Simulation summary

According to DD-PBE0, ordered Mg$_{0.5}$Cd$_{0.5}$O [R$\bar{3}$m] has a computed direct band gap of 3.726 eV.
At the r2SCAN level, LaAg$_4$ [I4/mmm] shows a DOS near E$_F$ (about ±0.2 eV) of 0.411 states/eV per atom, a direction-averaged Drude plasma frequency of 4.797 eV, an unscreened plasma energy in the basal plane of 5.057 eV, a Drude ħω_p (c-axis component) of 4.229 eV, a direction-averaged resistivity scaling figure of merit (ρ$_{0λ}$) of 15.88 10⁻¹⁶ Ω m² and a basal-plane resistivity scaling figure of merit (ρ$_{0λ}$) of 14.40 10⁻¹⁶ Ω m².
According to PBEsol, BeAl2Te3Se [P1] (+3% uniaxial strain along [100]) has a strain energy E$_s$ of 3.171 meV/atom and a σ (uniaxial, tension positive) of 1.310 GPa.
According to r2SCAN, LaNiRuSi$_2$ [I$\bar{4}$m2] (using the LaNiRuGe$_2$ cell parameters) has a room-temperature resistivity of 27 micro-ohm cm.
At the r2SCAN level, Ta5W3 [Cmmm] shows a room-temperature resistivity of 12 micro-ohm cm.
According to PBEsol, VNbSiGe [Pmm2] has a Hill-averaged Poisson ratio of 0.349, a polycrystalline longitudinal sound velocity of 6.042 km/s, an isotropic aggregate V$_S$ of 2.907 km/s and a θ$_D$ from the mean sound velocity of 395.8 K.
At the r2SCAN level, Sr$_2$As$_2$O$_2$TeSe$_2$ [C2/m] shows a cell volume per atom of 24 Å3/atom.
According to LDA, K$_2$Na$_2$PbO$_4$ [C2/m] (remark: doubtful: it includes the strain energy of another functional's geometry) has a ΔE$_f$ of -1.5 eV atom⁻¹.
In the lab, unstrained TiIrGe (Pnma) shows a band gap of 0 eV (a metal, no gap). At the PBEsol level, TiIrGe [P$\bar{6}$m2] (-1.5% [0001] uniaxial strain) shows a computed band gap E$_g$ of 0.0 eV.
At the PBEsol level, Ba$_2$TaO$_4$ [I4/mmm] (at p = 4 GPa) shows a DOS near E$_F$ (about ±0.2 eV) of 0.283 states/eV per atom.
At the PBEsol level, Sc$_2$HfIn$_3$ [P4/mmm] (remark: without LO-TO splitting) shows an ω$_{max}$(Γ) of 206 1/cm.
According to mBEEF, NaAsS$_2$ [R$\bar{3}$m] has a ΔE$_f$ of -0.6 eV atom⁻¹.
At the PBEsol level, YScIn$_2$N$_4$ [Pmm2] (-2% [001] uniaxial strain) shows a cell volume per atom of 13 Å3/atom.
According to r2SCAN, BVO4 [I41/amd] has a bulk modulus B$_0$ of 281 GPa.
According to r2SCAN, PbGe$_7$ [R3] (remark: metallic, and in good metals electrons carry most of the heat; the lattice part leaves out scattering by electrons, so may be too high) has a lowest zone-center optical phonon frequency (negative if imaginary) of 49.36 1/cm, a lattice thermal conductivity (κ$_{xx}$ + κ$_{yy}$ + κ$_{zz}$)/3 at 300 K of 3.145 W m-1 K-1, a κ$_L$,c(300 K) of 3.093 W m-1 K-1 and an average κ$_L$ at 300 K (isotopically pure) of 3.220 W m-1 K-1.
According to PBEsol, ordered Sc$_{0.5}$Al$_{0.5}$N [R3m] (+1% [0001] uniaxial strain) has a mean transverse normal strain of -0.247 %.
At the PBEsol level, BaZrSe$_2$ [P6$_3$/mmc] shows a ΔE$_f$ of -1.5 eV atom⁻¹.
According to PET-OMAD-S (machine-learned potential), LiCu6In [P-6m2] has a C44 of 36.85 GPa, a Hill-averaged Poisson ratio of 0.337, a polycrystalline longitudinal sound velocity of 4.506 km/s, an isotropic aggregate V$_S$ of 2.236 km/s and a θ$_D$ from the mean sound velocity of 320.0 K.
According to r2SCAN, Mg4Zn3O7 [I4/mmm] has a cell volume per atom of 9 Å3/atom.
At the r2SCAN level, CoCuAl$_2$ [Pmc2$_1$] shows a room-temperature resistivity of 17 micro-ohm cm.
According to PBEsol, ZnGe [Cm] (remark: doubtful) has a mean Fermi velocity ⟨v$_F$⟩ of 6.539 10⁵ m/s.
At the B1WC level, zircon-type HfSiO$_4$ shows a computed direct band gap of 7.311 eV.
According to AM05, fluorite CaF$_2$ (+2.25% [110]/[001] shear strain) has a lowest zone-center optical phonon frequency (negative if imaginary) of 244.9 1/cm.
According to HSE06+D3(BJ), InSeF [C2/m] has a computed direct band gap of 2.412 eV, a harmonic mean of the directional hole effective masses of 0.641 m_0, a Hill-averaged shear modulus G$_H$ of 12.97 GPa, a VRH Young's modulus of 34.34 GPa and a Hill-averaged Poisson ratio of 0.324.